First-principles data

DFT-HSE06 run on FeAl [Imma] (remark: doubtful: it relaxed to a cell whose proportions differ from the given one's by over 8%) finished: density of states N(E) averaged over approximately EF ± 0.2 eV = 0.300 states/eV per atom, spin polarization P close to the Fermi level = -47.09 %, largest local spin magnetic moment μ_spin = 2.849 μ_B [experimental value: FeAl (Pm-3m): ordered moment 0 μB (for Fe)]
optB86b-vdW run on Ag1 Al1 Au1 Y1 [#216] finished: heat of formation = -0.57 eV atom⁻¹
DFT-HSE06 run on Zr3Au2Ga [P4/mmm] finished: density of states N(E) averaged over approximately EF ± 0.2 eV = 0.651 states/eV per atom, elastic stiffness c11 = 125.4 GPa, elastic stiffness c12 = 133.9 GPa, elastic stiffness c13 = 113.5 GPa, elastic stiffness c33 = 199.2 GPa, elastic stiffness c44 = 80.13 GPa
LAK run on Ag1 Ba1 Pd1 Sr1 [#38] finished: density of states N(E) averaged over approximately EF ± 0.2 eV = 0.492 states/eV per atom, average Fermi velocity = 5.044 10⁵ m/s
AM05 run on Co5 W1 [#189] finished: density of states N(E) averaged over approximately EF ± 0.2 eV = 1.149 states/eV per atom, spin polarization P close to the Fermi level = -22.53 %, largest local spin magnetic moment μ_spin = 0.832 μ_B
DFT-PBEsol run on As2 V1 [#12] (remark: without LO-TO splitting) finished: highest phonon wavenumber at q = 0 (without LO–TO splitting) = 351 cm^-1
DFT-PBEsol run on Ge1 Pb1 Si6 [#38] finished: Hill-averaged shear modulus GH = 45.02 GPa, aggregate Young's modulus Y (VRH) = 112.7 GPa, Voigt-Reuss-Hill Poisson ratio ν_VRH = 0.251, polycrystalline longitudinal sound velocity = 5.701 km s⁻¹, shear sound speed (polycrystalline) = 3.285 km s⁻¹, θD from elastic constants = 385.8 K
DFT-PBEsol run on C1 Nb2 O3 Zr2 [#65], at the lattice parameters of Zr2Nb2CN3 finished: calculated E_gap = 0.00 eV